According to PET-MAD-S 1.6 (machine-learned potential), Al7P2As5 (R3m, rhombohedral) has a shear modulus (Hill average) of 41.63 GPa, a Young's modulus (Hill average) of 104.4 GPa, an elastic constant C11 of 134.4 GPa, an elastic constant C12 of 43.05 GPa, an elastic constant C13 of 34.32 GPa and an elastic constant C33 of 144.4 GPa. According to EAM (force field), fcc Ni has a shear modulus (Hill average) of 79.88 GPa, a Young's modulus (Hill average) of 208.9 GPa, an elastic constant C11 of 233.4 GPa, an elastic constant C12 of 154.7 GPa, an elastic constant C44 of 127.9 GPa and a Poisson's ratio (Hill average) of 0.308. Measurements on Ni (Fm-3m) find a shear modulus of 78 GPa (approximate value), a Young's modulus of 205 GPa (fcc, polycrystal), a C11 of 245 GPa (fcc), a C12 of 147.3 GPa (fcc), a C44 of 118 GPa (fcc, single crystal, 298 K) and a Poisson's ratio of 0.31 (fcc, 298 K). At the MACE-MPA-0 (machine-learned potential) level, CaCr2PAs (I4mm, tetragonal) (remark: doubtful: it relaxed to a cell whose proportions differ from the given one's by over 8%) shows a shear modulus (Hill average) of 24.62 GPa, a Young's modulus (Hill average) of 64.97 GPa, an elastic constant C11 of 126.2 GPa, an elastic constant C12 of 42.20 GPa, an elastic constant C13 of 48.62 GPa and an elastic constant C33 of 56.01 GPa. According to MACE-MPA-0+D3(BJ) (machine-learned potential), Se5S (C2, monoclinic) (remark: doubtful: it relaxed to a cell whose proportions differ from the given one's by over 8%) has a shear modulus (Hill average) of 6.57 GPa, a Young's modulus (Hill average) of 17.69 GPa and a Poisson's ratio (Hill average) of 0.346. At the GFN1-xTB (tight binding) level, AlGaP2 (P-4m2, tetragonal) shows a shear modulus (Hill average) of 33.33 GPa, a Young's modulus (Hill average) of 86.25 GPa, an elastic constant C11 of 119.1 GPa, an elastic constant C12 of 36.61 GPa, an elastic constant C13 of 53.58 GPa and an elastic constant C33 of 101.5 GPa. According to MACE-MPA-0 (machine-learned potential), BaPbSn2O6 (P4/mmm) has a shear modulus (Hill average) of 79.00 GPa, a Young's modulus (Hill average) of 198.8 GPa, an elastic constant C11 of 241.8 GPa, an elastic constant C12 of 85.83 GPa, an elastic constant C13 of 82.45 GPa and an elastic constant C33 of 248.2 GPa. According to DFT (LDA), MoSSe (P-3m1, trigonal) has a shear modulus (Hill average) of 46.84 GPa, a Young's modulus (Hill average) of 113.1 GPa, an elastic constant C11 of 218.5 GPa, an elastic constant C12 of 52.64 GPa and an elastic constant C13 of 15.78 GPa. According to PET-OMat-S+D3(BJ) (machine-learned potential), Ge3Si3N8 (C2, monoclinic) has a shear modulus (Hill average) of 126.8 GPa and a Young's modulus (Hill average) of 320.0 GPa. According to optB88-vdW, InS (R3m, rhombohedral) has a shear modulus (Hill average) of 16.48 GPa, a Young's modulus (Hill average) of 41.81 GPa, an elastic constant C11 of 72.76 GPa, an elastic constant C12 of 23.98 GPa and an elastic constant C13 of 14.79 GPa. At the DFT-PBE level, TiO2(B) (C2/m) shows a shear modulus (Hill average) of 60.92 GPa and a Young's modulus (Hill average) of 164.2 GPa. Measurements on TiO2 (phase not stated) find a shear modulus of 115 GPa. Measurements on TiO2 (rutile, P42/mnm) find a Young's modulus of 283 GPa (ceramic). At the rigid-ion Morse (force field) level, SnTiSi2O8 (I-4m2, tetragonal) shows a shear modulus (Hill average) of 85.30 GPa, a Young's modulus (Hill average) of 226.3 GPa, an elastic constant C11 of 356.1 GPa, an elastic constant C12 of 200.5 GPa, an elastic constant C13 of 144.5 GPa and an elastic constant C33 of 291.0 GPa. According to MACE-MPA-0 (machine-learned potential), CdTiO2S (P4/mmm) has a shear modulus (Hill average) of 56.74 GPa, a Young's modulus (Hill average) of 146.5 GPa, an elastic constant C11 of 351.4 GPa, an elastic constant C12 of 98.78 GPa, an elastic constant C13 of 29.60 GPa and an elastic constant C33 of 148.7 GPa. According to MACE-MPA-0 (machine-learned potential), FeCoAl2 (Fm-3m, cubic) has a shear modulus (Hill average) of 120.9 GPa, a Young's modulus (Hill average) of 296.1 GPa, an elastic constant C11 of 297.6 GPa, an elastic constant C12 of 119.9 GPa, an elastic constant C44 of 148.6 GPa and a Poisson's ratio (Hill average) of 0.225. According to SevenNet-0 (machine-learned potential), Ba2PbSnO6 (P4/mmm, tetragonal) has a shear modulus (Hill average) of 68.94 GPa and a Young's modulus (Hill average) of 172.4 GPa. According to MACE-MPA-0 (machine-learned potential), TaNbN2 (Fdd2, orthorhombic) has a shear modulus (Hill average) of 177.0 GPa, a Young's modulus (Hill average) of 453.4 GPa, a highest zone-centre vibration of the computed cell of 631.5 cm⁻¹, an energy relative to the Pmma order of -3.591 meV/atom, a Poisson's ratio (Hill average) of 0.281 and a longitudinal speed of sound in a polycrystal of 7.080 km/s. At the CHGNet 0.3.0 (machine-learned potential) level, rock-salt ZnTe (Fm-3m) shows a shear modulus (Hill average) of 10.34 GPa, a Young's modulus (Hill average) of 28.78 GPa, an elastic constant C11 of 55.34 GPa, an elastic constant C12 of 38.82 GPa, an elastic constant C44 of 12.02 GPa and a Poisson's ratio (Hill average) of 0.392. In the lab, ZnTe (F-43m) shows a shear modulus of 23.5 GPa, a Young's modulus of 61.1 GPa and a Poisson's ratio of 0.31. At the MACE-MPA-0 (machine-learned potential) level, In2GaAs3 (P3m1) (on the lattice of In2GaSb3) shows a shear modulus (Hill average) of 20.30 GPa, a Young's modulus (Hill average) of 45.89 GPa, an elastic constant C11 of 51.52 GPa, an elastic constant C12 of 8.32 GPa, an elastic constant C13 of 3.23 GPa and an elastic constant C33 of 53.59 GPa. According to EAM (force field), D022 TiAl3 (remark: doubtful: it relaxed to a cell whose proportions differ from the given one's by over 8%) has a shear modulus (Hill average) of 20.40 GPa, a Young's modulus (Hill average) of 53.70 GPa, an elastic constant C11 of 71.79 GPa, an elastic constant C12 of 44.23 GPa, an elastic constant C13 of 37.27 GPa and an elastic constant C33 of 60.51 GPa. Experimentally, it has a shear modulus of 93 GPa (tI8, polycrystal, average of single-crystal constants), a Young's modulus of 220 GPa (nanoindentation), a C11 of 217.7 GPa (tetragonal, single crystal), a C12 of 57.7 GPa (tetragonal, single crystal), a C13 of 45.5 GPa (tetragonal, single crystal) and a C33 of 217.5 GPa (tetragonal, single crystal). According to MACE-MPA-0 (machine-learned potential), HfTaNbC3 (P3m1, trigonal) has a shear modulus (Hill average) of 208.6 GPa, a Young's modulus (Hill average) of 517.1 GPa, an elastic constant C11 of 593.5 GPa, an elastic constant C12 of 181.7 GPa, an elastic constant C13 of 209.6 GPa and an elastic constant C33 of 590.8 GPa. At the PET-OMAD-S (machine-learned potential) level, antifluorite Mg2Ge (Fm-3m) shows a shear modulus (Hill average) of 35.30 GPa, a Young's modulus (Hill average) of 85.24 GPa, an elastic constant C11 of 95.55 GPa, an elastic constant C12 of 25.04 GPa, an elastic constant C44 of 35.34 GPa and a Poisson's ratio (Hill average) of 0.207. Experiment gives it a shear modulus of 46.9 GPa (single crystal, isotropic average of measured single-crystal elastic constants), a C11 of 117.9 GPa, a C12 of 23 GPa and a C44 of 46.5 GPa (sound velocities). At the SevenNet-0 (machine-learned potential) level, MgCd2ZnO4 (Pm, monoclinic) shows a shear modulus (Hill average) of 28.32 GPa and a Young's modulus (Hill average) of 77.81 GPa. At the r2SCAN+D3(BJ) level, zinc-blende BP (F-43m) shows a shear modulus (Hill average) of 176.6 GPa, a Young's modulus (Hill average) of 395.6 GPa, an elastic constant C11 of 367.0 GPa, an elastic constant C12 of 76.56 GPa and an elastic constant C44 of 201.3 GPa. In experiments on BP (F-43m), the shear modulus is 136 GPa, the Young's modulus is 324 GPa, the C11 is 315 GPa (cubic, single crystal, 298 K), the C12 is 100 GPa (293 K) and the C44 is 160 GPa (293 K). At the PET-OMAD-S (machine-learned potential) level, Sn2Ge3SiN8 (Cm, monoclinic) shows a shear modulus (Hill average) of 141.6 GPa and a Young's modulus (Hill average) of 346.9 GPa. At the PET-OMAD-S (machine-learned potential) level, HfZr3C3N (R3m) shows a shear modulus (Hill average) of 155.0 GPa, a Young's modulus (Hill average) of 378.6 GPa, an elastic constant C11 of 423.5 GPa, an elastic constant C12 of 116.5 GPa, an elastic constant C13 of 139.5 GPa and an elastic constant C33 of 398.8 GPa. According to MACE-MPA-0 (machine-learned potential), Cu2SnGeO6 (R3, rhombohedral) has a shear modulus (Hill average) of 50.54 GPa, a Young's modulus (Hill average) of 138.4 GPa, an elastic constant C11 of 260.5 GPa, an elastic constant C12 of 154.0 GPa, an elastic constant C13 of 126.8 GPa and an elastic constant C33 of 253.8 GPa. According to PET-OMat-S (machine-learned potential), In3GaN4 (P-43m, cubic) has a shear modulus (Hill average) of 65.78 GPa, a Young's modulus (Hill average) of 168.6 GPa, an elastic constant C11 of 181.1 GPa, an elastic constant C12 of 101.9 GPa, an elastic constant C44 of 92.42 GPa and a Poisson's ratio (Hill average) of 0.281. According to PET-MAD-S 1.6 (machine-learned potential), Al2SnWO8 (Cm, monoclinic) has a shear modulus (Hill average) of 71.42 GPa, a Young's modulus (Hill average) of 188.3 GPa, a Poisson's ratio (Hill average) of 0.318, a longitudinal speed of sound in a polycrystal of 6.873 km/s, a transverse speed of sound in a polycrystal of 3.548 km/s and an elastic Debye temperature of 519.2 K. At the PET-OMat-S (machine-learned potential) level, TaWO5 (Amm2, orthorhombic) shows a shear modulus (Hill average) of 74.28 GPa and a Young's modulus (Hill average) of 198.3 GPa. According to SevenNet-l3i5 (machine-learned potential), MnAlSn (P4/nmm, tetragonal) has a shear modulus (Hill average) of 41.06 GPa, a Young's modulus (Hill average) of 101.9 GPa, an elastic constant C11 of 134.5 GPa, an elastic constant C12 of 20.21 GPa, an elastic constant C13 of 30.42 GPa and an elastic constant C33 of 161.2 GPa. At the MACE-MPA-0 (machine-learned potential) level, Ti3CrW2N6 (P-6, hexagonal) shows a shear modulus (Hill average) of 62.06 GPa, a Young's modulus (Hill average) of 172.4 GPa, an elastic constant C11 of 308.3 GPa, an elastic constant C12 of 256.2 GPa, an elastic constant C13 of 174.6 GPa and an elastic constant C33 of 531.8 GPa. According to Stillinger-Weber (force field), Cd6S2Se3Te (P3m1, trigonal) has a shear modulus (Hill average) of 30.61 GPa, a Young's modulus (Hill average) of 77.03 GPa, an elastic constant C11 of 94.13 GPa, an elastic constant C12 of 33.31 GPa, an elastic constant C13 of 30.35 GPa and an elastic constant C33 of 102.2 GPa. According to LAK, NbP (I41md, tetragonal) has a shear modulus (Hill average) of 103.4 GPa, a Young's modulus (Hill average) of 260.5 GPa, an elastic constant C11 of 326.4 GPa, an elastic constant C12 of 136.6 GPa, an elastic constant C13 of 113.9 GPa and an elastic constant C33 of 260.5 GPa. Measurements on NbP (I41md) find a C11 of 350 GPa (tetragonal non-centrosymmetric, single crystal, 77 K, ultrasound pulse-echo) and a C33 of 270 GPa (tetragonal non-centrosymmetric, single crystal, 77 K, ultrasound pulse-echo).